crystal	space group	case	experiment	theory	remark	result
double perovskite MgLa2GeO6	-	+3% uniaxial deformation along [11-20]	-	DFT-HSE06	-	calculated E_g 5.9 eV
hexagonal Pt1 Sb2 Zr6	P-62m	-	-	MS-B86bl	-	average volume per atom 22 Å³ per atom
monoclinic ordered InAs0.2Sb0.8	Cm	-	-	HISS+SOC	-	effective mass of electrons 0.03 m₀
orthorhombic Hf3 S1 Se1	Cmcm	-	-	PET-OMat-S (machine-learned potential)	-	formation energy from the elements -1.0 eV per atom
tetragonal Mo4 Nb3 Ni1	P4/mmm	-	-	PET-OMat-S (machine-learned potential)	-	formation energy from the elements 0.0 eV per atom
trigonal Al1 B2 P3	P3m1	at 7.5 GPa	-	DFT-PBEsol	-	electron-phonon resistivity at 300 K 87 μΩ-cm
cubic Br1 Na1 O6 Ra2	Fm-3m	-	-	DFT-HSE06	without LO-TO splitting	top zone-centre optical mode 670 cm-1
trigonal B1 Ga1 In1 P3	P3m1	-	-	DFT-PBEsol	-	bulk elastic modulus 88 GPa
tetragonal Ag1 Co2 Ni3	P4/mmm	(001)-plane biaxial strain: +1.5%	-	DFT-PBEsol	without LO-TO splitting	top zone-centre optical mode 275 cm-1
tetragonal Cs2 Sn1 Sr1 Te4	I-42m	-	-	DFT-HSE06	-	calculated direct gap E_g,dir 2.259 eV
triclinic Cl5 Ga1 H2	P1	-	-	DFT (LDA)	-	formation energy from the elements -1.1 eV per atom
rhombohedral Cd5 Mg2 S1 Te6	R3m	-	-	DFT-r2SCAN	-	calculated direct gap E_g,dir 0.910 eV
ZnO	F-43m	+1.6% biaxial strain in the (110) plane	unstrained ZnO (P63mc): volume 11.90 Å³/atom (298 K, diffraction)	DFT-r2SCAN	-	average volume per atom 12 Å³ per atom
orthorhombic ordered ScAgAl0.25In0.75	Imm2	-	-	DFT-HSE06	-	formation energy from the elements -0.4 eV per atom
trigonal C1 Ga1 Mn1 Ta1	P-3m1	-	-	DFT-PBEsol	-	bulk elastic modulus 192 GPa
Zr2PdN	R-3m	-	-	DFT-PBEsol	-	bulk elastic modulus 175 GPa